wurtzite CdSe in P63mc; DFT (LDA); volume per atom: 27.0 Å³ per atom; vs expt.: volume 28.05 Å³/atom (diffraction)
Al2O3 in Pbcn, Er substituting for Al, 1 in 16; DFT-PBEsol; total spin moment per cell: 3 Bohr magnetons; largest atomic spin magnetic moment: 2.859 Bohr magnetons
SiS2 in P21/c, molybdenum on the silicon site (MoSi), 1-in-12 replacement; rVV10; theoretical energy separation between the highest filled and lowest empty states: 0.594 eV
Ti2SnO6 in P-31m, (11-20) face, thickness t = 10.0 Å; r2SCAN+D3(BJ)-ATM; electron affinity (EA): 5.05 eV
HfTiSnS6 in Cm, sheet, 1 layer; r2SCAN+D3(BJ); m_e*: 0.60 m_0
Nb; DFT-HSE06; near-Fermi-level density of states (DOS, window half-width ≈ 0.4 eV): 1.199 states/eV per atom
Sr2CdO3 in Immm; DFT-HSE06; unit-cell edge length a: 3.529 Å; lattice parameter b: 5.054 Å; c lattice constant: 10.51 Å
Zr3Nb2MoN6 in P-6m2; SG4; near-Fermi-level density of states (DOS, window half-width ≈ 0.4 eV): 0.441 states/eV per atom
tetragonal Fe2B in I4/mcm; PBEsol+U+SOC; near-Fermi-level density of states (DOS, window half-width ≈ 0.4 eV): 0.327 states/eV per atom; largest atomic spin magnetic moment: 2.816 Bohr magnetons; magnitude of the largest atomic orbital magnetic moment: 0.268 Bohr magnetons; vs expt.: ordered moment 1.9 μB (tetragonal CuAl2-type, for Fe)
AgBiOSe in P4/nmm, (101) face, thickness t = 3.7 Å; DFT-HSE06; avg. NN distance r_NN: 2.371 Å; slab thickness between the outermost nuclei: 1.926 Å; shortest nearest-neighbor distance: 2.070 Å
CsSnTe2S in P-1, potassium on the cesium site (KCs), K doping level: 25%; DFT-HSE06; theoretical widest gap in the density of states around E_F: 1.672 eV; theoretical energy separation between the highest filled and lowest empty states: 1.672 eV
PdPtGe in I-4m2, (100) face, thickness t = 6.0 Å; DFT (LDA) (remark: doubtful: the k-mesh, or the interpolation on it, may be too coarse); work function: 4.90 eV